First-principles data

Formula	Symmetry	Case	measured	Functional	Remark	Result
(101)-oriented Ba₃In₂O₆ surface	I4/mmm	12.3 Å film	-	DFT-PBE	-	ionization energy 4.15 eV
(112̄0)-oriented alpha-AgGaO₂ surface	R3̄m	9.0 Å film	bulk AgGaO2 (α, delafossite, R-3m): band gap = 2.38 eV	HSE06@PBE	-	calculated band gap 1.94 eV
Hf₂ZrSe₃Te₃	Cm	freestanding sheet, 2 layers	-	DFT (LDA)	-	work function 5.20 eV
(0001)-oriented β-Ge₃N₄ surface	P6₃/m	7.8 Å film	-	DFT-PBE	-	electron affinity 5.31 eV
K2Mg2SbAs	Imma	-	-	DFT-r2SCAN	doubtful	hole mass (harmonic mean over directions) 0.625 m_e
MgCd2PAs	P3m1	(11-20) surface, 6.3 Å film	-	DFT (LDA)	-	electron affinity 5.05 eV
(100)-oriented α-Pt₂Si surface	-	7.9 Å film	-	SevenNet-l3i5 (machine-learned potential)	doubtful	surface energy 1.14 J/m2
zinc-blende CdS	F-43m	-	volume = 24.81 Å³/atom (diffraction)	Stillinger-Weber (force field)	-	volume 24.8 Å³/atom